Computed values

| compound | space group | case | measured | functional | remark | result |
|---|---|---|---|---|---|---|
| tetragonal silver lanthanum tungstate | I-4, #82 | +1.5% uniaxial strain along [110], other dimensions held | - | DFT-HSE06 | - | theoretical band gap 4.78 eV |
| orthorhombic silver gallium oxide | Pna2_1, #33 | +1.8% shear strain between [001] and [010] | unstrained AgGaO2 (β, cristobalite structure, Pna21): band gap = 2.18 eV | DFT-HSE06 | - | theoretical smallest direct gap 1.931 eV; median energy of the optical transitions 9.722 eV; energy relative to the unstrained cell 0.422 meV/atom; shear stress 0.534 GPa |
| pyrochlore-type lanthanum zirconate | - | - | volume = 14.35 Å³/atom (diffraction) | PET-OMat-S (machine-learned potential) | - | volume 14.5 Å³/atom |
| monoclinic CoSr3C3P2N | Pm, #6 | - | - | DFT-r2SCAN | doubtful | hole mass (harmonic mean over directions) 0.744 m_e |
| rhombohedral barium chromate(V) | R-3m, #166 | +0.75% biaxial strain in the (10-10) plane | - | DFT-r2SCAN | - | magnetic moment 0.15 μB/atom |
| monoclinic C14H10N2 | P2_1/c, #14 | at 0.5 GPa | - | rev-vdW-DF2 | - | theoretical smallest direct gap 2.534 eV |
| monoclinic C6H2Cl2O4 | P2_1/c, #14 | +2% biaxial strain in the (001) plane | - | DFT-r2SCAN | - | electron effective mass 4.32 m_e |
| monoclinic BiAs5S2Te7 | Cm, #8 | - | - | HISS | doubtful | theoretical smallest direct gap 0.827 eV |
| B2 quicklime | - | at 4 GPa | CaO (Fm-3m) at ambient pressure: volume = 13.92 Å³/atom (298 K, diffraction) | rigid-ion Morse (force field) | - | volume 11.6 Å³/atom |
| rhombohedral InLaH6 | R-3m, #166 | - | - | MACE-MPA-0 (machine-learned potential) | - | formation energy -0.08 eV/atom |
| Na2O | P42/mnm | - | - | DFT (LDA) | - | electron effective mass 0.28 m_e |
| orthorhombic Ni12Pt2MoCr | Cmmm, #65 | +4.5% shear strain between [001] and [010] | - | DFT-PBEsol | - | density of states within about 0.4 eV of the Fermi level 1.419 states/eV per atom; spin polarisation near the Fermi level 14.48 %; largest spin moment on one atom 1.546 μB; energy relative to the unstrained cell 4.376 meV/atom; shear stress 2.738 GPa |
| orthorhombic AlZr3N | Cmcm, #63 | +1.6% biaxial strain in the (010) plane, other dimensions held | - | HSEsol | - | theoretical band gap 0.00 eV |
| AgTePSe | R3m | - | - | SCAN+rVV10 | - | volume 26.8 Å³/atom |
| C48H20Cl4 | P-1 | at 2 GPa | C48H20Cl4 (P-1) at ambient pressure: volume = 10.75 Å³/atom (200 K, diffraction) | SCAN+rVV10 | - | volume 9.1 Å³/atom |
| monoclinic ZnCdMg2Te4 | Cm, #8 | - | - | DFT-HSE06 | - | shortest distance from Te to its first shell of neighbours 2.683 Å; longest distance from Te to its first shell of neighbours 2.838 Å |